First-principles data

## 2H-WSSe, two-dimensional crystal, layer count 3
vdW-DF-cx results
remark: doubtful
electron affinity: 3.5 eV

## CuAgTi2 (P4mm, no. 99)
PET-OMAD-S (machine-learned potential) results
bulk modulus: 128 GPa

## La5Bi3 (P63/mcm), neutral B interstitial, 32-atom cell
DFT-PBE results
density of states within about 0.4 eV of the Fermi level: 1.012 states/eV per atom

## BiSeI(010) slab (Pnma, no. 62), 4.2-Å-thick slab
DFT-PBEsol results
electron affinity: 4.2 eV
observed: BiSeI (Pnma): electron affinity 4.1 eV (film, UPS ionisation energy minus the measured optical gap)

## Hf2Ti4C3N3 (P1), Si substituting for C (site 3 of 3), 1 in 6
DFT-PBEsol results
substitution energy: 3.3 eV

## 1T-HfSe2 (P-3m1, no. 164), two-dimensional crystal, layer count 2
rev-vdW-DF2 results
electron affinity: 5.2 eV

## NiPd2RuGe2 (P-4m2, no. 115), Mn_Ru defect, site fraction 1/4
DFT-PBE results
density of states within about 0.4 eV of the Fermi level: 0.597 states/eV per atom
spin polarisation near the Fermi level: -15.22 %
net spin moment of the cell: 4.311 μB
largest spin moment on one atom: 3.282 μB

## Zr3HfO8 (P1, no. 1)
DFT-PBE results
density: 6.969 g/cm³
mean distance to the nearest neighbour: 2.075 Å
lattice constant a: 5.088 Å
lattice constant b: 5.117 Å
lattice constant c: 5.309 Å
mean distance from Hf to its 7 nearest neighbours: 2.158 Å